{"formula": "WSnS₄", "sg": "P3m1, #156", "xc": "r2SCAN+rVV10", "atomic volume [Å³ per atom]": 20.7}
{"formula": "RbMnTe₂", "sg": "I4̄m2, #119", "case": "(001) biaxial strain, ε = +3%", "xc": "DFT-r2SCAN", "total magnetic moment per atom [Bohr magnetons per atom]": 1.00}
{"formula": "HoAs", "sg": "Fm-3m", "xc": "DFT-PBE", "remark": "not the ground state", "total magnetic moment per atom [Bohr magnetons per atom]": 1.92}
{"formula": "MgIn2TiO6", "sg": "P4/mmm", "xc": "MACE-MPA-0 (machine-learned potential)", "minimum optical phonon frequency ω_min at the Γ point (imaginary modes negative) [1/cm]": -205.5}
{"formula": "zinc-blende niobium(III) nitride", "sg": "F4̄3m, #216", "xc": "DFT (LDA)", "atomic volume [Å³ per atom]": 13.0, "experiment": "NbN (Fm-3m): volume 10.47 Å³/atom (diffraction)"}
{"formula": "cadmium(II) selenide (CdSe)", "sg": "P6₃/mmc, #194", "xc": "r2SCAN+D4", "atomic volume [Å³ per atom]": 23.1, "experiment": "CdSe (P63mc): volume 28.05 Å³/atom (diffraction)"}
{"formula": "In2AlP2As", "sg": "P3m1", "xc": "PET-MAD-S 1.6 (machine-learned potential)", "minimum optical phonon frequency ω_min at the Γ point (imaginary modes negative) [1/cm]": 47.60}
{"formula": "SrC2-II", "sg": "C2/c", "xc": "DFT-PBE", "calculated band gap [eV]": 2.30}
{"formula": "Sc₂F₃Cl₃", "sg": "P6̄m2, #187", "case": "lattice parameters set to Lu₂F₃Cl₃ values", "xc": "DFT-PBE", "calculated band gap [eV]": 2.01}
{"formula": "MgZnO₂", "sg": "C2/m, #12", "case": "under uniaxial strain of -1.2% in the [100] direction", "xc": "rigid-ion Morse (force field)", "atomic volume [Å³ per atom]": 9.2}
{"formula": "PbCdSeTe", "sg": "R3m", "xc": "DFT-r2SCAN", "atomic volume [Å³ per atom]": 28.7}
{"formula": "rock-salt caesium fluoride", "sg": "Fm3̄m, #225", "case": "under 4 GPa", "xc": "DFT-PBEsol", "atomic volume [Å³ per atom]": 23.6, "experiment": "CsF (Fm-3m) at ambient pressure: volume 27.11 Å³/atom (diffraction)"}
{"formula": "Co₂Ag", "sg": "I4/mmm, #139", "case": "(001) biaxial strain, ε = -2.4%", "xc": "DFT-PBEsol", "strain component in the direction normal to (001) [%]": 3.341}
{"formula": "Nb₂CN", "sg": "Amm2, #38", "xc": "DFT-PBEsol", "formation enthalpy [eV/atom]": -0.94}
{"formula": "TaWN₂", "sg": "P4/mmm, #123", "xc": "DFT (LDA)", "calculated band gap [eV]": 0.00}
{"formula": "lithium indium ditelluride (LiInTe₂)", "sg": "R3m, #160", "xc": "DFT-PBE", "remark": "doubtful", "VRH shear modulus G [GPa]": 8.89, "VRH Young's modulus [GPa]": 23.37, "second-order elastic constant C11 [GPa]": 41.19, "second-order elastic constant C12 [GPa]": 21.58, "second-order elastic constant C13 [GPa]": 10.12, "second-order elastic constant C33 [GPa]": 29.81}